Computed values

Crystal; Symmetry; Case; Functional; Volume [Å3/atom]; lab value
Sc2InGaO6; Cm; -; LDA; 12.2; -
Pb2TlNbO6; Amm2; -; MACE-MPA-0 (machine-learned potential); 16.6; -
orthorhombic TaW3S8; #25; (010) plane strained biaxially by -1%; GFN1-xTB (tight binding); 16.6; -
monoclinic Cs2SiSe4; #12; -; PBEsol; 34.7; volume = 35.12 Å³/atom (298 K, diffraction)
orthorhombic ordered PbZr0.5Ti0.5O3; #25; (010) plane strained biaxially by +1.5%; PBEsol; 13.9; -
monoclinic ordered Sn0.5Si2.5C; #8; (001) plane strained biaxially by -3%; MACE-MPA-0 (machine-learned potential); 16.0; -
monoclinic Sn2Si4C5Ge; #6; uniaxially strained by -2.4% along [100]; PET-OMAD-S (machine-learned potential); 13.1; -
hexagonal MgCd2S3; #186; -; r2SCAN; 24.5; -